Simulation summary

According to a study of an altermagnet's splitting in HSE06 (with r2SCAN+U+rVV10's k-mesh correction), MnTlCl3 (Pnma) has an average altermagnetic spin splitting (HSE06) of 0.007 eV.
At the GGA-PBE level, HgNa4P2 (R-3m) shows an E_f of -0.4 eV atom⁻¹.
According to r2SCAN+rVV10, LaSbAs (P4/nmm) has a net magnetic moment μ of 0.0 Bohr magnetons per atom.
At the r²SCAN level, YIr3Si2 (P6/mmm) shows a net magnetic moment μ of 0.0 Bohr magnetons per atom.
At the r2SCAN+rVV10 level, RhSbSe3 (Pnma) shows an E_f of -0.4 eV atom⁻¹.
At the r²SCAN level, ilmenite-type MnGeO3 (R-3) shows a net magnetic moment μ of 0.0 Bohr magnetons per atom.
According to GGA-PBE, HfSnP2O8 (C2) (treated as non-magnetic) has a volume per atom of 16 A^3/atom.
At the r²SCAN level, KNi5SiAs2 (P4/mmm) shows a volume per atom of 15 A^3/atom.
At the r²SCAN level, GaMn2TiN (P4/mmm) shows a highest magnetic moment on any atom of 3.15 Bohr magnetons, a saturation magnetic polarisation Js of 0.00 T, an absolute spin polarisation at the Fermi level of 0.0 % and a min(E_non-FM) − EFM of -38 meV per magnetic atom.
According to r²SCAN, V2HfS4 (C2/m) (treated as non-magnetic) has an E_f of -1.3 eV atom⁻¹.
According to r²SCAN, perovskite ScCeO3 has a volume per atom of 13 A^3/atom.
According to HSE, NaTe4 (P-1) has a calculated band gap of 0.0 eV.
According to r²SCAN, Na5O6 (I-4m2) has a volume per atom of 13 A^3/atom.
At the r²SCAN level, CoCeC2 (Amm2) shows a crystal density of 7.26 g cm⁻³, an E_coh of 6.29 eV atom⁻¹ and a total DOS at the Fermi energy of 0.57 per eV per atom.
According to r2SCAN+rVV10, Rb2ZrB2O6 (R-3m) has a shear modulus G of 40.1 GPa and a Young's modulus of 103 GPa.
At the GGA-PBE level, GdIr6SnB2 (P4/mmm) shows a net magnetic moment μ of 0.0 Bohr magnetons per atom.
At the r2SCAN+U level, VCa2O4 (I4_1/acd) (remark: the magnetic order is undecided) shows a net magnetic moment μ of 0.0 Bohr magnetons per atom.
According to r²SCAN, Ga6Y (P4/nbm) has a crystal density of 6.37 g cm⁻³, a decomposition energy (negative if stable) of -14 meV per atom, an E_coh of 3.37 eV atom⁻¹ and a total DOS at the Fermi energy of 0.14 per eV per atom.
According to r²SCAN, PbGd2Se4 (Fd-3m) has a calculated Eg^dir of 1.82 eV.
At the r²SCAN level, Zr2BaLiF11 (C2/m) shows a net magnetic moment μ of 0.0 Bohr magnetons per atom.
At the r²SCAN level, Fe3Mn2CoO8 (Cm) shows an E_f of -1.7 eV atom⁻¹.
At the GW (G0W0@r2SCAN) level, KCs2P (P6_3/mmc) (start: r²SCAN) shows a calculated band gap of 0.8 eV.
At the r²SCAN level, In2Na (Fd-3m) shows a volume per atom of 27 A^3/atom.
According to r2SCAN0, B2 CsF has a volume per atom of 24 A^3/atom. In experiments on CsF (Fm-3m), the volume is 27.11 Å³/atom (diffraction).
According to r2SCAN+rVV10, PtKRbC2 (P-3m1) has an E_f of -0.1 eV atom⁻¹.
At the r2SCAN+rVV10 level, BaCl2O8 (Fddd) shows a calculated band gap of 6.8 eV.
At the r2SCAN+rVV10 level, SnAcN (C2/m) shows a calculated band gap of 0.0 eV.
According to r²SCAN, Mg8Tm (P-31m) has a volume per atom of 23 A^3/atom.
At the GGA-PBEsol level, TlSnS2 (P-3m1) shows a crystal density of 6.73 g cm⁻³ and a total DOS at the Fermi energy of 0.36 per eV per atom.
At the HSE level, TiTh2ZnP2N8 (C2) shows a calculated Eg^dir of 2.78 eV.
At the HSE level, PbAg2BaS3 (P2_1/m) shows a volume per atom of 25 A^3/atom.
According to HSE, AlTlSe2 (I4/mcm) has a volume per atom of 27 A^3/atom.